First-principles data

1. BeSnP₂(110) surface (I4̄2d, No. 122), 5.7 Å thick film: PBE electron affinity 4.96 eV
2. GaAlNAs (P3m1, No. 156), point defect Zn_Ga, 11.1% Zn doping: PBEsol electronic density of states near the Fermi level (within about 0.4 eV) 0.129 states/eV per atom
3. alpha-trisilicon tetranitride (P31c, No. 159), neutral point defect Si_N (site 4 of 4), 28-atom supercell: PBEsol average outward breathing displacement of the defect's nearest neighbours 0.214 Å, greatest distance moved by any host atom 0.279 Å
4. Ti₂NbTa₂C₅ (R3m, No. 160), point defect Hf_Ta (site 2 of 2), 16.7% Hf doping: PBE electronic density of states near the Fermi level (within about 0.4 eV) 0.294 states/eV per atom
5. Mg3H4O5 (P-3m1), Sb substituting for Mg (site 1 of 2), 1 in 12: r2SCAN+D3(BJ) net spin magnetic moment per cell 1.001 μB, largest local magnetic moment (spin contribution) 0.309 μB
6. SrAl₂Si₂ (P3̄m1, No. 164), neutral point defect Alᵢ, 30-atom simulation cell, with respect to the elemental phases: PBEsol defect formation enthalpy ΔHf 0.77 eV
7. BN (boron nitride) (P6̄m2, No. 187), neutral point defect Nᵢ, 48-atom supercell: LDA net spin magnetic moment per cell 1 μB, largest local magnetic moment (spin contribution) 0.162 μB
8. Sc₂AlGaO₆ (R3, No. 146): LDA volume 9.9 Å³ per atom
9. Ta₂AsP(010) surface (Imm2, No. 44), 8.5 Å thick film: PBE mean NN distance 2.537 Å, vertical distance between the film's topmost and bottommost nuclei 7.116 Å, shortest nearest-neighbor distance 2.461 Å
10. FePtNi6 (P4/mmm), neutral Ni-on-Pt antisite, 32-atom cell: TPSS electronic density of states near the Fermi level (within about 0.4 eV) 1.153 states/eV per atom, spin polarisation in the vicinity of the Fermi level -58.98 %, net spin magnetic moment per cell 28.94 μB, largest local magnetic moment (spin contribution) 2.945 μB
11. In₂Ga₄As₅Sb (P3m1, No. 156), point defect Si_As (site 3 of 5), 20% Si doping: r²SCAN lattice parameter along the a axis 4.127 Å, lattice constant c 20.62 Å, average nearest-neighbor distance at the 4-coordinate dopant site 2.442 Å, change in average atomic volume -1.317 %
12. NaNCO(112̄0) surface (R3m, No. 160), 5.2 Å thick film: HSE06@PBE calculated VBM–CBM gap 5.69 eV
13. Ni₂TlS₂(101) surface (I4/mmm, No. 139), 3.6 Å thick film: LDA electronic density of states near the Fermi level (within about 0.2 eV) 0.632 states/eV per atom
14. wurtzite AlN (P63mc), (10-10) surface, 10.8 Å film: BLYP ionisation energy 5.26 eV; vs lab value: AlN (P63mc): ionisation energy = 9.5 eV (air-exposed epitaxial film, unchanged after sputter and anneal, synchrotron ARUPS)
15. FeCl₃ (iron trichloride), 2D sheet: PBEsol (remark: not the ground state) magnetic moment 1.25 μB per atom
16. MgCdS₂ (R3m, No. 160), point defect Br_S (next to 1 Cd and 3 Mg), on 1 of 14 sublattice sites: PBEsol substitution energy E_sub 1.23 eV
17. WGe₂ (tungsten digermanide) (I4/mmm, No. 139), (101) face, 9.3 Å thick film: r²SCAN calculated VBM–CBM gap 0.00 eV
18. Ge₂BiSbTe₅(010) surface (Cm, No. 8), 6.2 Å thick film: PBEsol electron affinity 3.86 eV
19. Pb4TeSSe2 (P4mm), (110) surface, 12.3 Å film: HSE06 ionisation energy 4.68 eV
20. ThRh₂Si₂(100) surface (I4/mmm, No. 139), 4.1 Å thick film: PBEsol workfunction 4.47 eV
21. Ga₂PAs(110) surface (Pmc2₁, No. 26), 6.9 Å thick film: HSE06@PBE calculated VBM–CBM gap 2.01 eV; vs lab value: bulk Ga2PAs (alloy, F-43m): band gap = 2.0 eV (300 K)
22. K4Na4O2I3Cl (Amm2): r²SCAN (remark: doubtful: the cell and its end members may not have kept one structure) ΔH_mix relative to K₂Na₂OI₂ (I4/mmm) and K₂Na₂OCl₂ (I4/mmm) 9.620 meV/atom
23. GaSb (gallium(III) antimonide), (110) slab, ~11 Å thick, outermost Sb replaced by Bi: PBE calculated smallest direct gap 0.480 eV
24. CoFe(100) surface (C2/m, No. 12), 8.5 Å thick film: PBE mean NN distance 2.399 Å, vertical distance between the film's topmost and bottommost nuclei 7.037 Å, shortest nearest-neighbor distance 2.374 Å
25. PtRu₂GaAl₂(100) surface (Cmmm, No. 65), 4.2 Å thick film: LDA workfunction 4.93 eV
26. wurtzite AlSb (P63mc), (11-20) surface, 8.8 Å film: PBE+D3(BJ) electron affinity 3.74 eV; vs lab value: AlSb (F-43m): electron affinity = 3.64 eV
27. BiSbSeTe2 (R3m), sheet, 1 layer: PBEsol+D3(BJ) (remark: doubtful) ionisation energy 5.45 eV
28. ZrSiN₂O (Cc, No. 9): PBE shortest nearest-neighbor distance 1.640 Å
29. TiCoSi(100) surface (Pnma, No. 62), 6.1 Å thick film: r²SCAN electronic density of states near the Fermi level (within about 0.2 eV) 0.850 states/eV per atom
30. In₂ICl, 2D sheet: vdW-DF-cx (remark: doubtful: it includes the strain energy of another functional's geometry) mixing enthalpy ΔH_mix with respect to InI and InCl in the same 2D structure 39.43 meV/atom
31. Y₃AlN₄ (P4̄3m, No. 215), neutral point defect Fᵢ, 32-atom supercell: r²SCAN greatest distance moved by any host atom 2.128 Å
32. Ge5SiN8 (R-3m), neutral N vacancy (next to 3 Ge and 1 Si), 28-atom cell, from the pure elements: PBE (remark: doubtful: it includes the strain energy of another functional's geometry) defect formation enthalpy ΔHf 2.11 eV